Calculations on NaLuBiI [P4/mmm] with r2SCANh yield a calculated smallest direct gap of 0.606 eV. In experiments on BP (F-43m), the smallest direct gap is 4.25 eV (film, photo- and electroreflectance). With LDA, we obtain for BP [Fmm2] (remark: doubtful: the gap is so narrow that the bands may be crossed or inverted) a calculated smallest direct gap of 0.793 eV. With HSE03, we obtain for NaLiO$_{8}$Cl$_{2}$ [Amm2] (under biaxial strain of -2.4% in the (100) plane) a calculated smallest direct gap of 7.537 eV. Calculations on ZnSiO3 [Imm2] (started as Imm2) with PBE0@PBE yield a calculated smallest direct gap of 5.273 eV. With HSE06@PBE, we obtain for Pb2InNbO6 [P4/mmm] a calculated smallest direct gap of 3.369 eV. In experiments on unstrained Rb2PtI6 (Fm-3m), the band gap is 1.33 eV (powder). With HSE06, we obtain for Rb$_{2}$PtI$_{6}$ [Fm$\bar{3}$m] (under biaxial strain of -1.5% in the (001) plane) a calculated smallest direct gap of 1.088 eV. Calculations on ZrS$_{2}$ [P$\bar{3}$m1] (under biaxial strain of -1.5% in the (0001) plane) with HSE06@PBE yield a calculated smallest direct gap of 2.462 eV. Experiment gives unstrained GaN (cubic, F-43m) a band gap of 3.3 eV. With GW (G0W0 from PBE), we obtain for zinc-blende GaN [F$\bar{4}$3m] (+0.75% [001] uniaxial strain) a calculated smallest direct gap of 2.381 eV. Calculations on Si$_{2}$GeO$_{6}$ [C222] (under biaxial strain of +0.8% in the (001) plane) with BLYP yield a calculated smallest direct gap of 4.769 eV. In the lab, BN (hexagonal (layered), P63/mmc) shows a smallest direct gap of 6.42 eV (film, 300 K, photocurrent excitation spectroscopy). Calculations on h-BN [P63/mmc] (-3% biaxial strain in the (0001) plane) with GW (G0W0 from PBEsol) yield a calculated smallest direct gap of 5.432 eV. With HSE06@PBE, we obtain for GaNbO$_{4}$ [Pmc2$_{1}$] (+2.25% shear, axes [100] and [010]) a calculated smallest direct gap of 4.362 eV. With HSE06@PBE, we obtain for Zn$_{2}$HfGeO$_{6}$ [R3] a calculated smallest direct gap of 4.988 eV. Calculations on CsLiTaNbO$_{6}$ [R3m] with GGA-PBEsol yield a calculated smallest direct gap of 2.718 eV. Calculations on ordered PbS$_{0.25}$Se$_{0.75}$ [P4/mmm] with vdW-DF yield a calculated smallest direct gap of 0.784 eV. With GGA-PBEsol, we obtain for Hf2N2O [I4/mmm] (at 4.5 GPa) a calculated smallest direct gap of 2.180 eV. With HSE06, we obtain for AlSc$_{3}$O$_{6}$ [R3] a calculated smallest direct gap of 6.360 eV.